First-principles data

formula, symmetry, system, method, theoretical band gap E_g [eV], experiment
GeC4, I41/a, -, r2SCAN, 2.5, -
α-GaF3, -, -, r²SCAN+rVV10, 6.3, band gap 9.6 eV (rhombohedral)
K3In5Se8, P422, -, HSE06, 2.5, -
Ba2GeI6, P31m, -, DD-r²SCANH with spin-orbit coupling, 3.6, -
AcCuCdSe3, Cmcm, -, HSE06, 1.8, -
Bi13O20, P23, NM calculation, r²SCAN+rVV10, 0.8, -
BaSn2, P-3m1, -, r2SCAN, 0.0, -
KAlTiO4, Pnn2, start: r²SCAN, GW (G0W0@r²SCAN), 7.7, -
BaBe2Si2O7, Pmn21, -, HSE06, 7.6, -
InS, C2/m, start: r²SCAN, GW (G0W0@r²SCAN), 1.6, "InS (β, orthorhombic, Pnnm): band gap 2.07 eV (indirect)"
Ba2BiNbO6, R-3, -, DD-RSH-CAM with spin-orbit coupling, 3.4, "Ba2BiNbO6 (double perovskite, R-3): band gap 2.8 eV (film, 300 K, UV-vis-NIR absorption)"
Na2Nb4O11, C2, -, r2SCAN, 2.6, Na2Nb4O11 (C2/c): band gap 3.6 eV (powder)
Cs2BiH, Pnma, -, G0W0 with spin-orbit coupling, 1.7, -
Cs2NaLi5S4, Cm, -, r2SCAN, 3.4, -
Rb2AgCl, Cmcm, -, r2SCAN, 0.0, -
GeBrF, P212121, -, HSE06, 4.3, -